DFT results

ordered In0.25Al0.75P0.75As0.25 [Amm2], at a pressure of 0.5 GPa | HSE06 | calculated band gap 1.58 eV
TaAlCa2O6 [Fm-3m] | r2SCAN+D3(BJ) | hole mass (harmonic mean over directions) 1.137 m_e
InZn2Sr [F-43m] | vdW-DF3-opt2 | density of states within about 0.2 eV of the Fermi level 0.359 states/eV per atom
NiTiTa2 [P4mm] | WC (remark: doubtful: it includes the strain energy of another functional's geometry) | energy of formation -0.12 eV per atom
TlMgAs [P4/nmm], cell parameters taken from MgTlSb | r²SCAN (remark: doubtful: the gap is so narrow that the bands may be crossed or inverted) | calculated smallest direct gap 0.173 eV
RhPt2Zn [Cmmm], -3% biaxial strain in the (001) plane | PET-OMat-S (machine-learned potential) | volume 14.3 Å³ per atom
GaZr2N [R3m] | LDA | density of states within about 0.2 eV of the Fermi level 0.405 states/eV per atom | mean Fermi velocity 4.296 10⁵ m/s
Li2ZrCl6 [R-3] | HSE06+D3 | calculated band gap 5.01 eV
alpha-VIr [Cmmm], -1% uniaxial strain along [100] | SevenNet-l3i5 (machine-learned potential) (remark: doubtful: it relaxed to a cell whose proportions differ from the given one's by over 8%) | volume 13.9 Å³ per atom [measured: unstrained VIr (Cmmm): volume 13.67 Å³/atom (diffraction)]
CsCl2 [I4/mmm] | r²SCAN | static permittivity 9.2
B2NP [I-42d] | SOGGA11 | lowest optical phonon at the zone centre (negative if imaginary) 391.9 cm⁻¹ | mean electronic relative permittivity 7.963 | long-wavelength refractive index (mean over directions) 2.822 | birefringence (extraordinary less ordinary index) -0.011
In3CuNi2 [P-3m1] | mBEEF | energy of formation -0.07 eV per atom
thortveitite-type Sc2Si2O7, ε_biax = +2.4% in the (001) plane | r²SCAN (remark: without LO-TO splitting) | top optical phonon 1126 cm⁻¹
Zr2HfS3Se3 [P3m1] | rVV10 | elastic constant C13 11.49 GPa | elastic constant C33 43.00 GPa | elastic constant C44 10.38 GPa | Poisson's ratio (Hill average) 0.241
W2Ta3 [R-3m] | OFR2 | density of states within about 0.2 eV of the Fermi level 0.844 states/eV per atom
WRuCN [I4_1md] | LDA | density of states within about 0.2 eV of the Fermi level 0.623 states/eV per atom